Q: What does BLYP give for a 2D slab of ordered ZrSSe<sub>0.5</sub>Te<sub>0.5</sub> (remark: doubtful)?
A: The E<sub>vac</sub> − E<sub>CBM</sub> is 4.7 eV.

Task: estimate the RPBE result for the point defect Si<sub>Bi</sub> in a sheet of BiTeI (in-plane strain ε<sub>xx</sub> = ε<sub>yy</sub> = +0.75%, 25% Si).
Answer: M<sub>tot</sub> per cell 1 Bohr magnetons and largest atomic spin magnetic moment 0.259 Bohr magnetons

Q: What does DFT (PBE) give for the point defect Mo<sub>Ti</sub> in orthorhombic ordered Hf<sub>0.5</sub>Ti<sub>0.5</sub>C [Pmmn, no. 59] (on 1 of 8 sublattice sites)?
A: The substitution energy is 1.3 eV.

Q: What does DFT (PBE) give for monoclinic Pb<sub>3</sub>CdZnSe<sub>5</sub> [Cm, no. 8]?
A: The unit-cell edge length a is 14.04 angstrom, the unit-cell parameter b is 4.110 angstrom, the c-axis lattice parameter is 10.54 angstrom, the ρ is 7.248 g/cm³, the mean nearest-neighbour (NN) spacing is 2.776 angstrom and the conventional-cell β is 115.9 degrees.

Q: What does DFT-LDA give for C substituting for N in rock-salt HfN [Fm-3m] (1 in 16)?
A: The density of states within about 0.4 eV of the Fermi energy is 0.291 states/eV per atom.

Q: What does DFT (PBEsol) give for monoclinic TaVO<sub>5</sub> [P2/m, no. 10]?
A: The computed E<sub>gap</sub> is 1.0 eV.

Q: What does DFT (PBE) give for the neutral point defect V<sub>Al</sub> (site 3 of 5) in trigonal TiMoAl<sub>10</sub> [P312, no. 149] (36-atom supercell) (remark: doubtful)?
A: The density of states within about 0.4 eV of the Fermi energy is 0.591 states/eV per atom.

Q: What does HSE06@PBE give for the (010) surface plane of monoclinic NaOH (8.4 Å thick layer)?
A: The computed E<sub>gap</sub> is 4.3 eV.

Q: What does DFT (PBE) give for the (100) surface plane of orthorhombic ordered Ge<sub>0.5</sub>Si<sub>0.5</sub>O<sub>2</sub> [Pmn2<sub>1</sub>, no. 31] (8.4 Å thick layer)?
A: The E<sub>vac</sub> − E<sub>CBM</sub> is 5.8 eV.

Task: estimate the DFT (PBEsol) result for the (11-20) surface of SnSi3 [R3m] (8.1 Å film, hydrogen-capped).
Answer: ionisation energy 4.6 eV

Task: estimate the PBE+D3(BJ) result for the (10-11) surface plane of trigonal Te [P3<sub>1</sub>21, no. 152] (5.3 Å thick layer) (remark: doubtful: it includes the strain energy of another functional's geometry).
Answer: E<sub>surf</sub> 0.8 J m⁻²

Q: What does DFT (PBE) give for the (110) surface plane of tetragonal WGeSi [I4mm, no. 107] (6.9 Å thick layer)?
A: The mean nearest-neighbour (NN) spacing is 2.553 angstrom, the film thickness (nucleus to nucleus) is 5.114 angstrom and the minimum nearest-neighbour distance is 2.500 angstrom.

Q: What does DFT (r2SCAN) give for trigonal Cd<sub>4</sub>Zn<sub>2</sub>S<sub>3</sub>Se<sub>3</sub> [P3m1, no. 156]?
A: The unit-cell edge length a is 4.121 angstrom and the c-axis lattice parameter is 20.47 angstrom.

Task: estimate the DFT (PBE) result for the (110) surface of MnNiAlSi [F-43m] (4.0 Å film).
Answer: largest atomic spin magnetic moment 3.023 Bohr magnetons

Task: estimate the DFT (PBE) result for alpha-Ge.
Answer: unit-cell edge length a 5.758 angstrom, ρ 5.054 g/cm³, mean nearest-neighbour (NN) spacing 2.493 angstrom and average distance between Ge and its 4 nearest neighbours 2.493 angstrom
Measurements on it find a = 5.65 Å (single crystal, 300 K) and a density of 5.32 g/cm³ (α).

Q: What does DFT-LDA give for the (001) surface of FeB-type LaSi [Pnma] (8.9 Å film)?
A: The E<sub>surf</sub> is 1.3 J m⁻².

Q: What does DFT (PBE) give for hexagonal Nb<sub>3</sub>Co<sub>3</sub>Ge<sub>2</sub>Si [P-62m, no. 189] (remark: doubtful: it includes the strain energy of another functional's geometry)?
A: The E<sub>form</sub> is -0.4 eV atom⁻¹.

Q: What does LDA+U give for zircon-type LuAsO<sub>4</sub>?
A: The conduction-band effective mass is 0.41 m₀.

Task: estimate the MACE-MPA-0 (machine-learned potential) result for the point defect N<sub>Si</sub> (next to 1 C) in cubic Si<sub>7</sub>C [P-43m, no. 215] (on 1 of 28 sublattice sites).
Answer: substitution energy -0.7 eV

Task: estimate the Stillinger-Weber (force field) result for monoclinic ordered Zn<sub>0.875</sub>Cd<sub>0.125</sub>S<sub>0.5</sub>Se<sub>0.375</sub>Te<sub>0.125</sub> [Pm, no. 6].
Answer: G<sub>Hill</sub> 35.25 GPa, E<sub>VRH</sub> 92.22 GPa, maximum phonon frequency at Γ (simulation cell) 440.0 cm-1 and enthalpy of mixing ΔH<sub>mix</sub> from the Pm end members Cd<sub>8</sub>S<sub>4</sub>Se<sub>3</sub>Te and Zn<sub>8</sub>S<sub>4</sub>Se<sub>3</sub>Te 9.680 meV atom⁻¹

Q: What does rev-vdW-DF2 give for a sheet of GeBi2Te4 [R3m] (1 layer) (remark: doubtful)?
A: The ionisation energy is 5.4 eV.

Q: What does HSE06@PBE give for a 2D slab of 3R-MoS<sub>2</sub> (2 ML) (remark: doubtful)?
A: The ionisation energy is 5.5 eV.
In the lab, MoS2 (2H monolayer, P63/mmc) shows an ionisation energy of 6.02 eV (monolayer, UPS).

Task: estimate the r2SCAN+rVV10 result for the neutral point defect V<sub>C</sub> in tetragonal YNi<sub>2</sub>B<sub>2</sub>C [I4/mmm, no. 139] (pure-element reservoirs, 30-atom supercell) (remark: doubtful: it includes the strain energy of another functional's geometry).
Answer: E<sub>form</sub> 0.8 eV

Q: What does DFT (PBEsol) give for a (110) film of PtNiSi2 (about 9 Å thick, with Ru for the outermost Ni)?
A: The work function is 5.1 eV.

Task: estimate the DFT (PBE) result for Fe2Co3 [I4/mmm].
Answer: total magnetic moment per atom 2.1 μB per atom

Q: What does DFT (PBEsol) give for the (0001) surface of omega-Zr [P6/mmm] (5.2 Å film)?
A: The E<sub>surf</sub> is 2.3 J m⁻².
Experiment gives Zr (α (hcp), P63/mmc) a mean surface energy of 1.9 J/m².

Task: estimate the DFT (PBE) result for Ge substituting for P in AlP [I-4m2] (under -0.8% of biaxial strain in the (001) plane, 1 in 27) (remark: doubtful: the moment doesn't fit the electron count, so bands are partly filled on this k-mesh).
Answer: M<sub>tot</sub> per cell 0.500 Bohr magnetons and largest atomic spin magnetic moment 0.052 Bohr magnetons

Q: What does DFT (PBEsol) give for the neutral point defect V<sub>Al</sub> in trigonal Sc<sub>2</sub>AlN<sub>3</sub> [P-3m1, no. 164] (pure-element reservoirs, 24-atom supercell)?
A: The E<sub>form</sub> is 8.2 eV.

Q: What does DFT-LDA give for MnNiS2 [R-3m]?
A: The unit-cell edge length a is 3.333 angstrom, the c-axis lattice parameter is 16.37 angstrom, the ρ is 5.622 g/cm³, the mean nearest-neighbour (NN) spacing is 2.344 angstrom and the minimum nearest-neighbour distance is 2.330 angstrom.

Q: What does revPBE+D3(BJ) give for Ba substituting for Rb in RbNaH2O2 [Pm] (1 in 6) (remark: doubtful: it includes the strain energy of another functional's geometry)?
A: The substitution energy is -1.1 eV.

Task: estimate the WC result for orthorhombic CoFe [Cmme, no. 67].
Answer: average volume per atom 11 Å3/atom
Experiment gives CoFe (Pm-3m) a volume of 11.66 Å³/atom (diffraction).

Q: What does PBE+D3 give for Se substituting for As in Ga3AsSb2 [I-4m2] (1 in 5)?
A: The substitution energy is 0.0 eV.